monoclinic InNbO4 / r²SCAN+rVV10 / bulk modulus B_0 185 GPa; vs expt.: bulk modulus = 179 GPa (powder, synchrotron X-ray diffraction under pressure)
Ba4Ti2O7(O2) (P4/nmm, No. 129) / r²SCAN+rVV10 / bulk modulus B_0 115 GPa
Ba4Al6O12Te (I-43m, No. 217) / r²SCAN+rVV10 / bulk modulus B_0 91 GPa
K2S3O10 (P-1) / r²SCAN+rVV10 / bulk modulus B_0 23 GPa
Cs5Cu3Sn2S8 (P1, No. 1) / r²SCAN+rVV10 / bulk modulus B_0 14 GPa
Mg13Hg4Al12 (I-43m, No. 217) / r2SCAN / bulk modulus B_0 56 GPa
AgGaP2S6 (P312, No. 149) / r²SCAN+rVV10 / bulk modulus B_0 35 GPa
RbGe4Nb16Te16 (C2/m) / r²SCAN+rVV10 / bulk modulus B_0 29 GPa
Pt2CoGa (I4/mmm, No. 139) / r2SCAN / bulk modulus B_0 213 GPa
half-Heusler MgCuBi / r2SCAN / bulk modulus B_0 64 GPa
Ag4MgCd8In3Se15I (Pm, No. 6) / r2SCAN / bulk modulus B_0 48 GPa
BaSr8In12Se15 (P31m, No. 157) / r²SCAN+rVV10 / bulk modulus B_0 39 GPa
Zr3TiSn4O12 (P1, No. 1) / r2SCAN / bulk modulus B_0 55 GPa
MgGa5O8 (F-43m) / r2SCAN / bulk modulus B_0 182 GPa
CuMoO4-III (P-1) / r²SCAN+U+rVV10 / bulk modulus B_0 124 GPa; vs expt.: bulk modulus = 62 GPa (α, powder, third-order Birch-Murnaghan fit, B0' = 5.1, high-pressure XRD)
YAl4 (Imma) / r2SCAN / bulk modulus B_0 81 GPa
FeAl8(AsO4)9 (C2, No. 5) / r²SCAN+U / bulk modulus B_0 34 GPa
KZr2O2N (P6_3mc, No. 186) / PBEsol / bulk modulus B_0 146 GPa
TiNi12Si3 (Im-3m, No. 229) / r2SCAN / bulk modulus B_0 233 GPa
BN (F-43m) / r2SCAN / bulk modulus B_0 389 GPa; vs expt.: bulk modulus = 369 GPa (cubic)
In2Nb3Mo3O12 (Pmm2, No. 25) / r2SCAN / bulk modulus B_0 83 GPa
Ba24Ir(BO3)8P7 (P3m1) / r2SCAN / bulk modulus B_0 48 GPa
Mn15O16 (Cmmm, No. 65) / r²SCAN+U / bulk modulus B_0 150 GPa
ZrAuIn (F-43m, No. 216) / r2SCAN / bulk modulus B_0 119 GPa
Ta2W2C3N (Cmm2, No. 35) / r2SCAN / bulk modulus B_0 364 GPa
Zn4GaSbSe8 (P-4) / r²SCAN+rVV10 / bulk modulus B_0 44 GPa
GeSi8C9 (I-4m2, No. 119) / r²SCAN+rVV10 / bulk modulus B_0 225 GPa
Pd2AgHg (P4/mmm, No. 123) / r2SCAN / bulk modulus B_0 135 GPa
wurtzite GaP (P63mc) / r2SCAN / bulk modulus B_0 87 GPa; vs expt.: GaP (cubic, F-43m): bulk modulus = 89 GPa
Zn3AlAsSe3 (C222_1, No. 20) / r2SCAN / bulk modulus B_0 66 GPa
Sc4GeTe3 (Cmmm, No. 65) / r2SCAN / bulk modulus B_0 69 GPa
Ti11Si5 (I422) / r2SCAN / bulk modulus B_0 145 GPa